Q: What does PBEsol give for Mn2Pd12BiSb (I4/mmm, no. 139) (FM state)?
A: The volume is 15 Å³/atom.

Task: estimate the r2SCAN+SOC result for Ta4Mo3Ir (Pmmm, no. 47) (under biaxial strain of +1.6% in the (001) plane).
Answer: volume 17 Å³/atom

Task: estimate the r²SCAN result for Ta8Sn (I4/mmm, no. 139).
Answer: volume 18 Å³/atom

Task: estimate the r²SCAN result for T′-lanthanum cuprate.
Answer: volume 14 Å³/atom
In experiments on La2CuO4 (Cmce), the volume is 13.58 Å³/atom (diffraction).

Task: estimate the SevenNet-l3i5 (machine-learned potential) result for Ag3VSe4 (P-42m, no. 111).
Answer: volume 26 Å³/atom

Task: estimate the LDA result for TlPb2F5 (I4/mmm, no. 139).
Answer: volume 17 Å³/atom

Q: What does PBEsol give for MgIn2 (I4/mmm, no. 139) (+4.5% strain applied along the [110] axis)?
A: The volume is 24 Å³/atom.

Q: What does r2SCAN+rVV10 give for K2TiN2 (P-3m1, no. 164) (under biaxial strain of -1.2% in the (0001) plane)?
A: The volume is 18 Å³/atom.